Simulation summary

Compound	Symmetry	System	Functional	Remark	Bulk modulus [GPa]	measured
Y3Tl	Pm-3m	-	r²SCAN	-	49	-
Fe3PdPtNi7	Pmmm, #47	-	EAM (force field)	-	162	-
Ag3Ge	P63/mmc	-	PET-OMat-S (machine-learned potential)	-	76	-
MnV2Te4	Cm	-	PET-OMat-S (machine-learned potential)	doubtful: it relaxed to a cell whose proportions differ from the given one's by over 8%	41	-
TiVO4	Pmn21, #31	-	r²SCAN	-	80	-
Au3Cu3Ga2	Pmmm, #47	-	PBEsol	-	152	-
CsRbI2O6	Pm, #6	-	MACE-MPA-0+D3(BJ) (machine-learned potential)	-	24	-
Ti4MoPt3	P4/mmm, #123	-	EAM (force field)	doubtful: it relaxed to a cell whose proportions differ from the given one's by over 8%	170	-
MgZn2Hg2Te5	Cm, #8	-	PET-OMat-S (machine-learned potential)	-	36	-
cadmium stannate (Cd2SnO4)	Pbam, #55	-	r²SCAN	-	156	-
UAsS	P4/nmm, #129	-	r²SCAN	doubtful	86	bulk modulus 105 GPa (high-pressure energy-dispersive X-ray diffraction)
SiGe	Pmma, #51	-	BLYP	-	62	-
Ag2HfTeO6	Fm-3m, #225	-	PET-OMat-S+D3(BJ) (machine-learned potential)	-	179	-
Cs3RbI4	Im-3m, #229	-	PET-MAD-S 1.6 (machine-learned potential)	-	12	-
Ta6Ni7	R-3m, #166	-	PET-OMat-S (machine-learned potential)	-	205	-
Co4ZnIn3	P4/mmm, #123	-	PBEsol	-	161	-
Mg6Pd4ZnCdSi4	Cm, #8	-	SevenNet-l3i5 (machine-learned potential)	-	83	-
FePdNi	Imm2, #44	-	PET-OMat-S (machine-learned potential)	-	148	-
MnCo2In	Fm-3m	-	PBEsol	-	181	-
Sr2CdPBi	P21/m	-	MACE-MPA-0 (machine-learned potential)	-	30	-
Cu5Pd	P4/mmm, #123	-	PET-OMat-S (machine-learned potential)	-	147	-
NbSi3C4	R3m, #160	-	SevenNet-l3i5 (machine-learned potential)	-	188	-
RhCoHgAl	F-43m, #216	on the lattice of RhCoZnAl	r²SCAN	-	337	-
Pb2CdSnS4	R3m, #160	-	PET-MAD-S 1.6 (machine-learned potential)	-	60	-
MnFe3Co	I4mm, #107	-	MEAM (force field)	-	177	-
TiW2Mn	P4/nmm	-	SevenNet-l3i5 (machine-learned potential)	-	216	-
BaCaBi	P4/nmm, #129	-	r²SCAN	-	25	-
LuScS2	P-3m1, #164	-	PET-OMat-S (machine-learned potential)	-	100	-
AgCu2AsSe4	P-42m, #111	-	PBEsol	-	44	-
Ni3Zn3Ga2	Pmmm, #47	-	PBEsol	-	148	-
germanium selenide (GeSe)	P63/mmc, #194	at 2 GPa	r2SCAN+rVV10	-	69	GeSe (Pnma) at ambient pressure: bulk modulus 37.9 GPa
Zr2NiSbP	P63/mmc, #194	-	MACE-MPA-0 (machine-learned potential)	-	136	-